MACE-MPA-0 (machine-learned potential) gives BaNiZnF₆ (barium nickel zinc fluoride) (P312, trigonal) (remark: without LO-TO splitting) a highest Γ-point phonon frequency of 420 cm⁻¹.

SevenNet-0+D3(BJ) (machine-learned potential) predicts that silver iodate (AgIO₃) (R3m, rhombohedral) (remark: doubtful: the cell is unstable against strain in DFT) has a c11 of 13.16 GPa, a c12 of 49.29 GPa, a c13 of 9.23 GPa, a c33 of 42.62 GPa and a c44 of -7.39 GPa.

As measured, LiGaSe2 (Pna21) has a volume of 22.98 Å³/atom (diffraction). DFT-HSE06 predicts that LiGaSe2 (I-42d) has a V/N of 23.4 Å³/atom.

DFT-PBEsol predicts that ilmenite-type SnTiO3 (R-3) has a c33 of 19.49 GPa, a c44 of 9.54 GPa and a ν_VRH of 0.227.

DFT-r2SCAN predicts that intermetallic Co₂FeSn₃ (Cmmm, orthorhombic) (remark: not the ground state; doubtful: it relaxed to a cell whose proportions differ from the given one's by over 8%) has a bulk modulus of 114 GPa.

DFT-r2SCAN predicts that NaAuS3 (C2/c) has a reciprocal of the direction-averaged inverse hole effective mass of 1.116 mₑ.

vdW-DF2 gives intermetallic Mg₄InSn (P4/mmm, tetragonal) a formation energy of -0.08 eV per atom.

DFT-PBEsol predicts that MnCdCl₂ (manganese cadmium chloride) (C2/m, monoclinic) has a polycrystalline shear modulus in the Voigt-Reuss-Hill approximation of 5.99 GPa, a Hill Young's modulus EH of 15.55 GPa, a maximum zone-centre vibrational frequency of the computational cell of 259.5 cm⁻¹, a maximum spin magnetic moment on a single atom of 4.308 μB, a ν_VRH of 0.298 and a polycrystalline longitudinal sound velocity of 2.269 km/s.